DFT results

Ba₃SiO₅ [P4̄3m] was studied in r2SCAN, where its median optical transition energy E_med equals 10.08 eV.
A neutral Pd vacancy in FeCo2PdNi4 [P-4m2] (32-atom cell, from the pure elements) was studied in BEEF-vdW (remark: doubtful: it includes the strain energy of another functional's geometry), where its E_f equals 1.47 eV.
Within r2SCAN, the (100) surface of Ru4Ni3 [C2/m] (8.5 Å film) is found to have a γ_surf of 2.96 J/m^2.
Within mBEEF, the (100) surface of Rb2PdSSe [Imm2] (7.4 Å film) is found to have an ionization potential (IP) of 2.92 eV.
The neutral point defect Ni_Co (next to 9 Co and 3 Ni) in Co₄PdNi₃ [C2/m] (pure-element reservoirs, 32-atom supercell) was studied in PBEsol, where its E_f equals -0.02 eV.
Within PET-OMat-S (machine-learned potential), the point defect Sb_Te in CsRbTe [P4/nmm] (1-in-8 replacement) is found to have a substitution energy of 2.40 eV.
A neutral Pt-on-Al antisite (site 2 of 3) in Sr2Pt3PdAl4 [P-4m2] (30-atom cell, from the pure elements) was studied in r2SCAN, where its E_f equals 0.70 eV.
Within HSE06, Rb2CoF6 [Fm-3m] (remark: doubtful: the run may have ended in a false, metastable or unconverged electronic or spin state) is found to have a total magnetic moment per atom of 0.11 μ_B/atom.
Within PBEsol, the point defect Ag_Pd in Sc₂Pd [Fd3̄m] (1-in-8 replacement) (remark: doubtful: the moment doesn't fit the electron count, so bands are partly filled on this k-mesh) is found to have a net spin magnetization integrated over the cell of 0.757 Bohr magnetons and a highest spin moment of any atom of 0.044 Bohr magnetons.
The neutral point defect V_Pt (site 5 of 5) in ordered PtSSe₀.₈Te₀.₂ [P3m1] (supercell size: 45 atoms) was studied in HSE06+D3(BJ), where its electronic density of states near the Fermi level (within about 0.4 eV) equals 0.215 states/eV per atom.
Within HSE06, the point defect Si_Ga in Ta₄GaC₃ [P6₃/mmc] (Si doping level: 16.7%) is found to have an electronic density of states near the Fermi level (within about 0.4 eV) of 0.272 states/eV per atom.
In2SnSe3 [P21/m] was studied in WC (remark: doubtful: it includes the strain energy of another functional's geometry), where its formation enthalpy equals -0.37 eV atom⁻¹.
Within HSE06, the point defect Se_Br (1-fold site) in Rb₂TeBr₆ [I4/m] (1-in-24 replacement) is found to have a calculated widest DOS gap near the Fermi level EF of 1.796 eV, a calculated gap between the highest occupied and lowest unoccupied levels of 0.680 eV, a net spin magnetization integrated over the cell of 1 Bohr magnetons and a highest spin moment of any atom of 0.231 Bohr magnetons. In experiments on undoped Rb2TeBr6 (Fm-3m), the optical gap is 2.0 eV (300 K, diffuse reflectance).
The neutral point defect Te_S in La₂ScTe₂S₂ [I4/mmm] (supercell size: 35 atoms) was studied in r2SCAN, where its electronic density of states near the Fermi level (within about 0.4 eV) equals 0.685 states/eV per atom.
Within r²SCAN+SOC, the point defect Pd_Rh (next to 1 Co and 6 La) in La₆Rh₂CoPt [R3] (1-in-8 replacement) is found to have a substitution energy of 0.16 eV.
Within r2SCAN, a (0 0 1) slab of Nb₅Se₄ [I4/m] (thickness t = 3.4 Å) is found to have an electronic density of states near the Fermi level (within about 0.2 eV) of 0.637 states/eV per atom.